Calculated properties

| Compound | Space group | System | Method | Remark | Result | experiment |
|---|---|---|---|---|---|---|
| Li2AsPSe4 | P1 | - | DFT (PBE) | - | average nearest-neighbor distance around P (CN = 3) 2.327 Å | - |
| CuAl(10-10) surface | R-3m | slab thickness = 5.6 Å | DFT (PBEsol) | - | mean density of states in a window of roughly ±0.2 eV centred on EF 0.341 states/eV per atom | - |
| ZrTiSi4 | F222 | (110) surface, 4.3 Å film | DFT (PBE) | - | mean NN distance 2.476 Å; vertical distance between the film's topmost and bottommost nuclei 3.074 Å; shortest interatomic distance d_min 2.400 Å | - |
| Mo | - | (111) surface slab, approximately 8 Å thick, with Fe on the outermost Mo sites | DFT (PBEsol) | - | net magnetization 0.5 μB per atom | - |
| Ga2SeS | P3m1 | - | HSE06@PBE | - | calculated E_gap 1.9 eV | - |
| Sb4SeTe5 | P1 | neutral missing tellurium atom (VTe) (site 5 of 5), relative to the pure elements, supercell of 30 atoms | SevenNet-l3i5 (machine-learned potential) | - | defect formation energy 0.9 eV | - |
| hexagonal TaSi2 | - | - | DFT (PBE) | doubtful: it includes the strain energy of another functional's geometry | formation energy per atom -0.5 eV atom⁻¹ | formation enthalpy = -28 kcal/mol, or -0.405 eV/atom (298 K) |
| PbKBr3 | Amm2 | - | DFT (PBE) | doubtful: it includes the strain energy of another functional's geometry | formation energy per atom -1.3 eV atom⁻¹ | - |
| SnC | P3m1 | - | HSEsol | - | calculated largest energy gap near the Fermi level 1.739 eV; calculated HOMO-LUMO gap 1.739 eV | - |
| rutile-type SiO2 | - | - | SevenNet-0+D3(BJ) (machine-learned potential) | - | mean atomic volume 8 Å³/atom | volume = 7.77 Å³/atom (300 K, diffraction) |
| bct Sn | I4/mmm | arsenic at a substitutional site (AsSn), 1 out of 32 | PET-OMat-S (machine-learned potential) | - | substitution energy 0.2 eV | - |
| AlTi3N4 | P-43m | neutral titanium antisite on the aluminum site (TiAl), relative to the pure elements, supercell of 32 atoms | PET-OMAD-S (machine-learned potential) | - | defect formation energy -1.2 eV | - |
| alpha-AlH3(11-20) surface | - | slab thickness = 4.4 Å | DFT (PBE) | - | conduction band minimum below the vacuum level 3.3 eV | - |
| CdO | Fm-3m | lithium-on-cadmium substitution (LiCd), 1 out of 16 | DFT (PBEsol) | - | substitution energy -0.2 eV | - |
| MgZnO2 | R-3m | (10-10) surface, 5.2 Å film | rSCAN | - | conduction band minimum below the vacuum level 3.1 eV | - |
| Zn3Cd2S3Se2 | R3m | - | DFT-LDA | - | lattice parameter along the a axis 3.950 Å; lattice constant c 48.83 Å; density ρ 5.098 g/cm3; mean NN distance 2.398 Å; shortest interatomic distance d_min 2.285 Å | - |
| C40 WSi2(0001) surface | - | slab thickness = 4.4 Å | RPBE | doubtful: it includes the strain energy of another functional's geometry | surface energy γ 1.9 J/m² | - |
| 2H-WTe2 | P63/mmc | - | vdW-DF-cx | - | mean atomic volume 25 Å³/atom | - |
| orthorhombic CaF2 | - | - | DFT (PBE) | - | lattice parameter along the a axis 6.005 Å; lattice parameter b 3.644 Å; lattice constant c 7.075 Å; density ρ 3.350 g/cm3; mean NN distance 2.333 Å; shortest interatomic distance d_min 2.331 Å | a = 6.018, b = 3.614, c = 7.023 Å (single crystal, single-crystal X-ray diffraction, on the paper's own axes); CaF2 (CaF2 type, Fm-3m): density = 3.18 g/cm³ |
| SnSiC2 | P3m1 | neutral missing tin atom (VSn) (site 1 of 3), supercell of 36 atoms | DFT (PBEsol) | - | mean outward relaxation of the nearest neighbours around the defect -0.004 Å; maximum host-atom displacement 0.142 Å | - |
| demicheleite-(I) (BiSI) | - | (010)-oriented surface, slab thickness = 6.3 Å | DFT (PBEsol) | - | calculated minimum vertical band gap 1.477 eV | bulk BiSI (Pnma): smallest direct gap = 1.63 eV (room-temperature photoluminescence peak) |
| Ga3AsSb2(11-20) surface | P3m1 | slab thickness = 6.3 Å | DFT (PBEsol) | - | WF 4.7 eV | - |
| ZnSn3O4 | Pmm2 | fluorine-on-oxygen substitution (FO) (next to 2 Zn), 1 out of 16 | PBE+D3(BJ) | - | substitution energy -0.2 eV | - |
| willemite-II Si3N4 | - | neutral interstitial lithium (Li_i), supercell of 28 atoms | r2SCAN meta-GGA | - | maximum host-atom displacement 0.339 Å | - |
| CSi2(110) surface | Imma | slab thickness = 3.8 Å | DFT (PBE) | - | WF 4.8 eV | - |
| Ru4NbTaSc2Si4 | Pm | - | PET-OMat-S (machine-learned potential) | - | transverse wave speed cT in a polycrystalline solid 3.200 km/s; Debye temperature (elastic) 427.9 K | - |
| M-TaYO4(010) surface | C2/c | slab thickness = 11.1 Å | BLYP | - | valence band maximum below the vacuum level 6.7 eV | - |
| Rb2KScH6 | Fm-3m | - | DFT (PBEsol) | - | hole effective mass (harmonic mean over directions) 1.560 m₀ | - |
| InGaAs2 | C2 | (100) surface, 8.4 Å film | DFT (PBE) | - | calculated minimum vertical band gap 0.961 eV | bulk Ga0.5In0.5As (alloy, F-43m): band gap = 0.75 eV |
| chalcopyrite TlCuSe2(110) surface | - | slab thickness = 8.3 Å | HSE06 hybrid DFT | - | conduction band minimum below the vacuum level 4.7 eV | - |
| BiSbSeTe2 | - | two-dimensional structure | DFT (PBE) | - | hole effective mass (harmonic mean over directions) 0.563 m₀ | - |
| MgCd5S5Se(10-10) surface | P31m | slab thickness = 18.6 Å | DFT (PBEsol) | - | surface energy γ 0.4 J/m² | - |